DFT results

Formula & Space group & System & Method & V/N [Å³ per atom] & measured \\
\hline
GaAl$_{3}$P$_{2}$Bi$_{2}$ & #160 & biaxially strained by -1.5% in the (0001) plane & r2SCAN+SOC & 25.3 & - \\
Ba2Ag5YSe5S & Cm & - & BEEF-vdW & 26.6 & - \\
Be$_{2}$Mg$_{2}$STe$_{3}$ & #25 & - & HSE06 & 25.0 & - \\
Zn-La-Al compound Zn$_{3}$LaAl$_{8}$ & #156 & - & r2SCAN & 18.8 & - \\
Cs$_{2}$NaAlH$_{6}$ (cesium sodium aluminum hydride) & #225 & - & PBEsol & 15.2 & - \\
TiPtSi (titanium platinum silicide) & #216 & - & TM & 16.6 & - \\
TiNb2CN2 & Cm & - & HSE06 & 10.6 & - \\
ilmenite-type calcium stannate & - & - & HSE06 & 13.3 & volume = 13.29 Å³/atom (diffraction) \\
RhSi$_{2}$ (rhodium silicide) & #225 & - & HSE06 & 14.8 & - \\
W-Mo-Ru-Cu compound W$_{2}$Mo$_{4}$RuCu & #47 & - & r2SCAN & 15.0 & - \\
Rb$_{2}$BiSbO$_{4}$ & #5 & +1.5% uniaxial strain parallel to [100] & CHGNet 0.3.0+D3(BJ) (machine-learned potential) & 20.6 & - \\
ordered InSe$_{0.75}$S$_{0.25}$ & #160 & - & r2SCAN+D3(BJ) & 28.7 & - \\
ordered Ba$_{0.5}$Ca$_{0.5}$O & #194 & - & HISS & 16.8 & - \\
Zr$_{2}$CN & #194 & - & PBEsol & 12.6 & - \\
LiRhSSe & #160 & - & PET-MAD-S 1.6 (machine-learned potential) & 17.7 & - \\
ordered Ba$_{0.2}$Sr$_{0.8}$Te & #12 & - & r2SCAN & 38.9 & - \\
ordered HgSe$_{0.4}$Te$_{0.6}$ & #160 & +1.5% uniaxial strain parallel to [1$\bar{1}$00] & PBEsol & 32.3 & - \\
Pt$_{5}$Ge (platinum germanide) & #2 & - & r2SCAN & 15.4 & - \\
Sr-Pd-Al compound SrPd$_{2}$Al & #59 & - & PET-OMat-S (machine-learned potential) & 22.7 & - \\
ordered HgS$_{0.5}$Te$_{0.5}$ & #115 & biaxially strained by +3% in the (001) plane & PBEsol & 30.3 & - \\
Ag$_{2}$B (silver boride) & #225 & - & r2SCAN & 14.6 & - \\
In4BPAs4 & Imm2 & - & PBEsol & 24.2 & - \\
Cd3S2Se & R3m & - & vdW-DF-cx & 26.2 & - \\
K$_{2}$NaTa$_{3}$O$_{9}$ (potassium sodium tantalum oxide) & #164 & - & r2SCAN & 12.6 & - \\